DFT results

Within r²SCAN+rVV10, Bi2 Cd1 Cs4 in R-3m is found to have a net spin moment of 0.00 μB/atom.
chalcopyrite AgInS2 was studied in an optimally tuned hybrid (PBE-based), where its tuned short-range Fock exchange fraction α equals 27.0 % and its second central moment of the Wannier function used in the tuning procedure equals 2.15 Å².
O4 Sm1 Ta1 in P2/c was studied in a learned potential, Reuss's bound at 300 K, on a structure that the potential relaxed and DFT didn't, where its MLIP-predicted bulk modulus (Reuss average) at 300 K equals 149.1 GPa.
Within PBE, Ba1 Cr1 H1 O2 in Cmcm is found to have an E_f of -1.80 eV/atom.
Within r2SCAN, PmCuSi in P-62m (remark: 4f levels left out) is found to have a theoretical E_gap of 0.00 eV.
Ag4 Ba1 Se2 Te1 in Cmcm was studied in r²SCAN+rVV10, where its volume equals 25.0 Å^3/atom.
Au1 Mn2 Na3 O6 in C2/m was studied in r²SCAN+U+rVV10, where its volume equals 11.7 Å^3/atom.
Ag3 Cs1 Se2 in P-3m1 was studied in PBE, where its crystallographic density D_x equals 4.71 g cm⁻³, its energy relative to the most stable decomposition products equals -56 meV/atom and its cohesive energy (E_coh) equals 2.74 eV/atom.
Te3 Y2 in P-4m2 was studied in r2SCAN, where its E_f equals -1.63 eV/atom.
DyGa3Ge3 in R3 (temperature: 300, doping: 21) was studied in scattering in proportion to the density of states in r²SCAN, where its Seebeck coefficient α with DOS-proportional scattering at an n-type doping level of 10²¹ cm⁻³ and 300 K equals -24 μV/K.
Within PBE, I2 Pb1 in Pbcn is found to have a net spin moment of 0.00 μB/atom.
Within PBE, Mg1 O4 Sc1 Y1 in Cmc2_1 is found to have a net spin moment of 0.00 μB/atom.
As measured, Li2BeH4 (P21/c) has a volume of 8.76 Å³/atom (293 K, diffraction). Within RPBE, Li2BeH4 in R-3 (compare: structure) is found to have a volume V from the Hammer–Hansen–Nørskov functional (RPBE) of 14.42 Å^3/atom and a formation energy computed using the RPBE functional of -0.228 eV/atom.
Au1 C1 Cl1 O1 in Cmcm was studied in r²SCAN+rVV10, where its bulk elastic modulus equals 12 GPa.
Na3TaSe4 in I-43m was studied in HSEsol, where its theoretical E_gap equals 2.37 eV.
Experiment gives O3 W1 (yellow, P21/c) a formation enthalpy of -840 kJ/mol, or -2.18 eV/atom (298 K). Within r²SCAN+D4, O3 W1 in P2_12_12_1 is found to have an E_f of -2.27 eV/atom.
Within r²SCAN+rVV10, YbLu2Te4 in Cmmm is found to have an E_f of -1.55 eV/atom.
Within HSE06, on the structure from HSEsol, of the electrons alone, at long wavelengths, Ag1 B2 Cu1 S4 in I-4 is found to have a HSE06 refractive index of 2.603 and a HSE06 birefringence of 0.084.
B2 Br8 S4 in C2 was studied in r²SCAN+D4, where its crystallographic density D_x equals 2.96 g cm⁻³ and its energy relative to the most stable decomposition products equals 33 meV/atom.
Cd1 Cu1 Zr8 in P4/mmm was studied in PBEsol, where its volume equals 20.8 Å^3/atom.
Within PBEsol+U+V (U and V by linear response), Co1 F6 K2 Pd1 in P-1 (element: Pd) is found to have a largest magnetic moment on any atom calculated with PBEsol+U+V of 2.59 Bohr magnetons.
Sn1 Sr2 in Pnma was studied in evGW0, where its theoretical E_gap equals 0.80 eV.
Mg4 Se5 Sr1 in R-3m was studied in r2SCAN, where its net spin moment equals 0.00 μB/atom.
Ru2B3 in P63/mmc was studied in r2SCAN, where its contribution of boron p states to the DOS at the Fermi energy equals 0.025 per eV per atom of any kind.
Experimentally, F2 Pb1 (Fm-3m) has a volume of 17.46 Å³/atom (diffraction). Within PBE, F2 Pb1 in Cmcm is found to have a volume of 17.6 Å^3/atom.
TlI in Cmcm was studied in r²SCANh, where its net spin moment equals 0.00 μB/atom.
ordered Rb0.5Li0.5NO3 in C2 was studied in HSE06, where its theoretical E_g^dir equals 5.54 eV.
FeVO4 in Cc was studied in r²SCAN+U, where its energy relative to the most stable decomposition products equals 56 meV/atom.
Measurements on Cl2 Ti1 (P-3m1) find a density of 3.13 g/cm³ (C6). Cl2 Ti1 in P-3m1 was studied in rev-vdW-DF2, where its crystallographic density D_x equals 3.42 g cm⁻³, its energy relative to the most stable decomposition products equals 109 meV/atom and its N(E_F) equals 0.77 per eV per atom.
Be11 Co5 Ni4 in P4/mmm was studied in r2SCAN, where its crystallographic density D_x equals 6.16 g cm⁻³, its cohesive energy (E_coh) equals 4.52 eV/atom and its N(E_F) equals 0.258 per eV per atom.
FeF2·2H2O in Immm was studied in r²SCAN+rVV10, where its net spin moment equals 0.00 μB/atom.
In the lab, LaGaO3 (Pnma) shows a volume of 11.78 Å³/atom (diffraction). Within PBE, orthorhombic LaGaO3 in Pnma is found to have a volume of 12.2 Å^3/atom.